Simulation summary

PBEsol predicts that the (11-20) surface of In2AsSb (space group P3m1) (8.9 Å film) has a theoretical smallest direct gap of 0.963 eV. In experiments on InAs0.50Sb0.50 (alloy, zinc blende, F-43m), the band gap is 0.11 eV (film, 5 K, magneto-infrared transmission).